Calculated properties

Task: estimate the PBE+D3(BJ) result for Sb2S3 (R-3m) (-1% biaxial strain in the (0001) plane).
Answer: strain energy per atom 1.655 meV per atom and mean in-plane normal stress in the tension-positive convention -1.123 GPa

Task: estimate the RPBE result for rhombohedral thallium indium disulfide (TlInS2) (R-3m, rhombohedral).
Answer: electron band mass 0.27 m_0

Q: What does HSE give for Li2Co3SbO8 (R-3m)?
A: The calculated E_gap is 3.8 eV.

Task: estimate the GGA-PBE result for tetragonal Co1 O6 Sr2 Ti1 (P4/mmm, tetragonal).
Answer: net magnetic moment μ 0.1 μB/atom

Task: estimate the PBE+D3(BJ) result for tetragonal As1 Au4 Sb1 (P4mm, tetragonal) (remark: doubtful: it includes the strain energy of another functional's geometry).
Answer: E_form 0.1 eV/atom

Task: estimate the r²SCAN result for monoclinic sodium indium tungstate (NaInW2O8) (P2, monoclinic).
Answer: average volume per atom 12 Å³/atom
When NaInW2O8 (P2/c) is measured, the volume is 12.27 Å³/atom (diffraction).

Q: What does LDA give for trigonal Ga4 S1 Se2 Te1 (P3m1, trigonal) (under biaxial strain of -1.5% in the (0001) plane)?
A: The calculated E_gap is 0.6 eV.

Q: What does PET-OMat-S (machine-learned potential) give for BaCaTi2O6 (Pm) (at 12 GPa)?
A: The average volume per atom is 12 Å³/atom.

Q: What does GGA-PBEsol give for BaMoP2O8 (C2/m) (-1% uniaxial strain along [001]) (remark: doubtful)?
A: The DOS within ~0.4 eV of E_F is 0.241 states/eV per atom and the spin polarization P close to the Fermi level is 99.08 %.

Q: What does LDA give for perovskite-type GdRh3B (uniaxial strain ∥ [001]: -2.4%)?
A: The DOS within ~0.2 eV of E_F is 0.680 states/eV per atom, the spin polarization P close to the Fermi level is 0.02 % and the largest local magnetic moment (spin contribution) is 6.908 μ_B.

Task: estimate the LDA result for rhombohedral Co1 Ni1 O2 (R-3m, rhombohedral) (uniaxial strain ∥ [0001]: -0.75%).
Answer: DOS within ~0.2 eV of E_F 0.670 states/eV per atom, Fermi-surface average of v_F 1.384 10⁵ m/s, spin polarization P close to the Fermi level -92.81 % and largest local magnetic moment (spin contribution) 2.220 μ_B

Task: estimate the CHGNet 0.3.0 (machine-learned potential) result for trigonal Al1 Ga3 N4 (P3m1, trigonal) (+1.2% shear deformation between [0001] and [1-100]).
Answer: strain energy per atom 0.341 meV per atom and shearing stress 0.750 GPa

Task: estimate the GGA-PBE result for monoclinic Cd5 Mg3 O8 (Pm, monoclinic) (in the Mg3Zn5O8 lattice).
Answer: average nearest-neighbour interatomic distance 1.958 Å and ⟨d⟩ from the Cd site to its 4 NNs 2.120 Å

Task: estimate the LAK result for rhombohedral Mo1 Ti1 (R-3m, rhombohedral).
Answer: DOS within ~0.2 eV of E_F 1.068 states/eV per atom and Fermi-surface average of v_F 4.276 10⁵ m/s

Task: estimate the HSE06@PBE result for wurtzite BeSe (P63mc) (-1.5% biaxial strain in the (0001) plane).
Answer: calculated minimum direct band gap 5.228 eV
Experiment gives unstrained BeSe (zincblende, F-43m) a smallest direct gap of 5.5 eV (direct gap at zone centre).

Q: What does GGA-PBEsol give for K3NaS2O8 (P-3m1) (at 5 GPa)?
A: The lattice parameter a is 5.465 Å, the length of lattice vector c is 7.050 Å, the ρ is 3.027 g/cm^3, the average nearest-neighbour interatomic distance is 1.770 Å, the shortest bond length from K to its first coordination sphere is 2.492 Å and the maximum distance from K to its first-shell neighbors is 2.747 Å.
Experimentally, K3NaS2O8 (aphthitalite, P-3m1) at ambient pressure has a = 5.68, c = 7.33 Å. Experimentally, K3NaS2O8 (glaserite, P-3m1) at ambient pressure has a density of 2.697 g/cm³.

Task: estimate the GGA-PBEsol result for orthorhombic C3 Hf1 Ta2 (Immm, orthorhombic).
Answer: DOS within ~0.2 eV of E_F 0.278 states/eV per atom

Q: What does GGA-PBEsol give for monoclinic C1 Ge3 Si3 Ta1 (Cm, monoclinic)?
A: The average volume per atom is 19 Å³/atom.

Q: What does HSE06@PBE give for monoclinic Ge1 Sn1 Te2 (Cm, monoclinic)?
A: The calculated minimum direct band gap is 0.457 eV.

Q: What does PBE+D3(BJ) give for orthorhombic boron phosphate (BPO4) (I222, orthorhombic) (uniaxial strain ∥ [100]: +1.5%) (remark: doubtful)?
A: The hole effective mass m_h* harmonically averaged over directions is 3.550 m_0.

Task: estimate the PET-OMat-S (machine-learned potential) result for rhombohedral C2 Nb1 Ta1 (R-3m, rhombohedral) (remark: without LO-TO splitting).
Answer: highest Γ-point phonon frequency 654 1/cm

Task: estimate the rSCAN result for alpha-LiAlO2 (R-3m).
Answer: calculated minimum direct band gap 7.736 eV

Task: estimate the GGA-PBE result for cubic O6 Pb1 Sr1 Ti1 Zr1 (F-43m, cubic) (under biaxial strain of +3.6% in the (001) plane).
Answer: strain energy per atom 31.66 meV per atom and mean in-plane normal stress in the tension-positive convention 9.870 GPa

Q: What does PET-OMAD-S (machine-learned potential) give for Ga2BAl3N6 (P31m) (+2% biaxial strain in the (0001) plane)?
A: The strain energy per atom is 11.48 meV per atom and the mean in-plane normal stress in the tension-positive convention is 8.931 GPa.